{"compound": "Cs3Li3Sb2", "space_group": "R-3m", "method": "SCAN+rVV10", "atomic volume [Å^3/atom]": 38.9}
{"compound": "NaBa2AgBr6", "space_group": "R3", "method": "GGA-PBEsol", "G_Hill [GPa]": 4.54, "Young's modulus (Voigt–Reuss–Hill average) [GPa]": 12.59, "elastic tensor component C11 [GPa]": 29.73, "elastic tensor component C12 [GPa]": 21.18, "elastic tensor component C13 [GPa]": 15.39, "elastic tensor component C33 [GPa]": 17.15}
{"compound": "Ba4H4At3Br", "space_group": "I4mm", "method": "r²SCAN", "atomic volume [Å^3/atom]": 30.1}
{"compound": "SrInSn", "space_group": "P63mc", "system": "fixed SrHgSn cell", "method": "r²SCAN", "remark": "without LO-TO splitting", "top zone-centre optical mode [cm-1]": 155}
{"compound": "Zr2Rh2AsP", "space_group": "P-4m2", "method": "HLE16", "remark": "doubtful", "one-third of the trace of the high-frequency dielectric tensor": 16.74, "polarization-averaged long-wavelength refractive index": 4.092}
{"compound": "ZnSe", "space_group": "R3m", "system": "+2% biaxial strain in the (0001) plane, other dimensions held", "experiment": "unstrained ZnSe (F-43m): band gap 2.58 eV (298 K, direct)", "method": "r²SCAN", "calculated Eg^dir [eV]": 1.700}
{"compound": "Ag2AlBO4", "space_group": "I-4", "method": "GGA-PBEsol", "elastic tensor component C33 [GPa]": 184.2, "elastic tensor component C44 [GPa]": 41.83, "Poisson's ratio from the Hill-averaged bulk and shear moduli": 0.386, "isotropic aggregate VP [km s⁻¹]": 5.876, "polycrystalline transverse sound velocity [km s⁻¹]": 2.537, "Debye temperature ΘD from the average sound velocity [K]": 386.6}
{"compound": "Mn2FeCo3Si6", "space_group": "C2/m", "method": "r²SCAN", "B0 [GPa]": 257}
{"compound": "Na2TiO3", "space_group": "Imm2", "method": "GGA-PBEsol", "Debye temperature ΘD from the average sound velocity [K]": 524.2}
{"compound": "WVC2", "space_group": "R-3m", "method": "HISS+SOC", "atomic volume [Å^3/atom]": 9.4}
{"compound": "NbPdGe", "space_group": "P-62m", "method": "MACE-MPA-0 (machine-learned potential)", "atomic volume [Å^3/atom]": 16.0}
{"compound": "In6As5N", "space_group": "P31m", "system": "ε_biax = +1% in the (10-10) plane, all other strains zero", "method": "GGA-PBEsol", "softest optical mode frequency at q = 0 (negative if unstable) [cm-1]": 43.61}
{"compound": "Ta2Si", "space_group": "I4/mcm", "system": "uniaxially strained by -1.2% along [100]", "method": "HSE", "remark": "without LO-TO splitting", "top zone-centre optical mode [cm-1]": 434}
{"compound": "Rb3BAs2", "space_group": "C2/c", "system": "under 1.5 GPa pressure", "method": "PBEsol0", "remark": "without LO-TO splitting", "top zone-centre optical mode [cm-1]": 1027}
{"compound": "As2OS2", "space_group": "P4/nmm", "method": "rVV10", "atomic volume [Å^3/atom]": 17.8}
{"compound": "HfCuGa", "space_group": "P-6m2", "method": "SevenNet-l3i5 (machine-learned potential)", "softest optical mode frequency at q = 0 (negative if unstable) [cm-1]": 50.81}
{"compound": "Sc3S2", "space_group": "R-3m", "system": "uniaxially strained by -1.2% along [0001]", "method": "r²SCAN", "bulk resistivity × MFP, c direction [10⁻¹⁶ Ω m²]": 20.73, "strain energy per atom [meV per atom]": 1.061, "uniaxial stress (tension positive) [GPa]": -1.459}
{"compound": "LaNi2B2", "space_group": "C2/c", "method": "HSE", "calculated energy band gap [eV]": 0.00}
{"compound": "TiPd3Zn2", "space_group": "P4/mmm", "method": "MACE-MPA-0 (machine-learned potential)", "softest optical mode frequency at q = 0 (negative if unstable) [cm-1]": 69.90}
{"compound": "PtMn", "space_group": "P4/mmm", "experiment": "band gap 0 eV (metallic, no gap)", "method": "HSEsol", "calculated energy band gap [eV]": 0.00}
{"compound": "In2Al5As4Sb3", "space_group": "R3m", "method": "r2SCAN+SOC", "remark": "doubtful: it includes the strain energy of another functional's geometry", "ΔEf [eV per atom]": -0.39}
{"compound": "SrBi2ZrO6", "space_group": "R-3", "method": "r²SCAN", "static dielectric constant ε0": 48.0}
{"compound": "Ge5C", "space_group": "P3m1", "method": "r²SCAN", "density of states within about 0.2 eV of the Fermi energy [states/eV per atom]": 0.065}
{"compound": "W7Ru", "space_group": "C2/m", "method": "LDA", "density of states within about 0.2 eV of the Fermi energy [states/eV per atom]": 0.749}